Calculated properties

## α-GeS, +2% uniaxial strain parallel to [001]
GLLB-SC results
remark: doubtful
hole mass (harmonic mean over directions): 0.551 m_e
observed: unstrained GeS (orthorhombic layered, Pnma): hole mass = 1.59 m_e (along b, 77 K, ARPES)

## GaInCu2O4 (P-3m1), +1% uniaxial strain parallel to [0001]
GGA-PBE results
remark: doubtful
hole mass (harmonic mean over directions): 2.371 m_e

## AlInCu2O4 (P2/m), -0.8% isotropic strain within the (001) plane
PBEsol+U results
remark: doubtful
hole mass (harmonic mean over directions): 1.293 m_e

## SnHfSr2O6 (Fm-3m), at 6 gigapascals
GGA-PBE results
remark: doubtful
hole mass (harmonic mean over directions): 1.192 m_e

## ZrGeO4 (P-4m2)
LAK results
remark: doubtful
hole mass (harmonic mean over directions): 1.573 m_e

## W2LaNaO8 (I-4), +2% uniaxial strain parallel to [001]
r2SCAN+rVV10 results
hole mass (harmonic mean over directions): 2.513 m_e

## Hf2SnSiO8 (I-4m2), +1.5% biaxial strain in the (001) plane
LAK results
hole mass (harmonic mean over directions): 3.774 m_e
energy relative to the unstrained cell: 5.248 meV/atom
mean in-plane stress, positive in tension: 5.182 GPa

## Ga5P2As3 (R3m)
GGA-PBE results
hole mass (harmonic mean over directions): 0.090 m_e

## Pb2AsTaO6 (Amm2)
GGA-PBE results
hole mass (harmonic mean over directions): 0.353 m_e

## Al2InGaN4 (P4/mmm), at 4 gigapascals
GLLB-SC results
remark: doubtful
hole mass (harmonic mean over directions): 0.521 m_e

## AlIn3Sc2N6 (Pm), +2% uniaxial strain parallel to [100]
r²SCAN results
remark: doubtful
hole mass (harmonic mean over directions): 0.549 m_e

## LaTaO4 (Cmmm)
SCAN results
hole mass (harmonic mean over directions): 1.312 m_e